Calculated properties

At the DFT-HSE06 level, rhombohedral lead metastannate [No. 148] (remark: doubtful: it relaxed to a cell whose proportions differ from the given one's by over 8%) shows a computed band gap of 4.5 eV. When PbSnO3 (Fd-3m) is measured, the band gap is 2.8 eV (powder, UV-vis diffuse reflectance).
At the rVV10 level, UPd2Ge2 [I4/mmm] (remark: not the ground state) shows a magnetic moment of 0.5 μB/atom.
At the MACE-MPA-0 (machine-learned potential) level, tetragonal silver indium oxide Ag2InO4 [No. 88] shows an elastic constant C44 of 29.30 GPa, a Poisson's ratio (Hill average) of 0.354, a longitudinal speed of sound in a polycrystal of 4.799 km/s, a transverse speed of sound in a polycrystal of 2.282 km/s and an elastic Debye temperature of 329.9 K.
At the DFT-r2SCAN level, tetragonal hafnium germanide Hf2Ge [No. 140] (uniaxial strain ε = -3% along [110]) shows a lattice constant a of 6.527 Å, a lattice constant c of 5.328 Å, a density of 12.58 g/cm³, a mean distance to the nearest neighbour of 2.757 Å, a shortest distance from Ge to its first shell of neighbours of 2.664 Å and a longest distance from Ge to its first shell of neighbours of 2.830 Å. When unstrained Hf2Ge (CuAl2 type, I4/mcm) is measured, a = 6.574, c = 5.361 Å.
According to DFT-PBEsol, hexagonal cobalt tungsten arsenide CoWAs2 [No. 194] (with the lattice vectors of CoWP2) has a density of states within about 0.2 eV of the Fermi level of 0.427 states/eV per atom.
At the r²SCAN+rVV10 level, orthorhombic GeSnSSe [No. 25] shows a density of 5.398 g/cm³, a mean distance to the nearest neighbour of 2.535 Å, a lattice constant a of 4.043 Å, a lattice constant b of 4.063 Å, a lattice constant c of 11.32 Å and a mean distance from the Ge site to its 5 nearest neighbours of 2.774 Å.
At the r²SCAN+D3(BJ) level, HfSnS4 [P-3m1] (remark: doubtful) shows a hole mass (harmonic mean over directions) of 2.611 m_e.
According to DFT-r2SCAN, trigonal magnesium cadmium beryllium telluride MgCdBe2Te4 [No. 156] has a volume of 28 Å³/atom.
According to LDA (VWN), tetragonal plutonium palladium silicide PuPd2Si2 [No. 139] (+2.4% equibiaxial strain in (110)) has a density of states within about 0.4 eV of the Fermi level of 1.666 states/eV per atom and a largest spin moment on one atom of 4.837 μB.
According to DFT-r2SCAN, tetragonal BaCdPF [No. 129] (remark: without LO-TO splitting) has a highest zone-center phonon of 296 cm-1.
At the HSE06+D3 level, triclinic C6H12N2O4 [No. 2] shows a computed band gap of 4.8 eV.
According to AK13, triclinic niobium(V) oxide [No. 2] (at p = 8 GPa) (remark: doubtful) has an electron effective mass of 1.13 m_e. Experimentally, Nb2O5 (phase not stated) at ambient pressure has an electron mass of 3 m_e (density-of-states).
At the DFT-r2SCAN level, tetragonal HfIr intermetallic [No. 123] shows a density of 17.89 g/cm³, a mean distance to the nearest neighbour of 2.834 Å, a lattice constant a of 3.079 Å, a lattice constant c of 3.628 Å and a mean distance from the Hf site to its 12 nearest neighbours of 2.916 Å.
According to DFT-HSE06, tetragonal CdHgSi2P4 [No. 82] (with the lattice vectors of MgHgSi2P4) has a computed band gap of 1.9 eV.
According to AM05, cubic cadmium selenide [No. 225] has a density of states within about 0.2 eV of the Fermi level of 0.327 states/eV per atom and a mean Fermi velocity of 4.006 10⁵ m/s.
At the DFT-r2SCAN level, normal spinel magnesium orthostannate shows an electron effective mass of 0.31 m_e.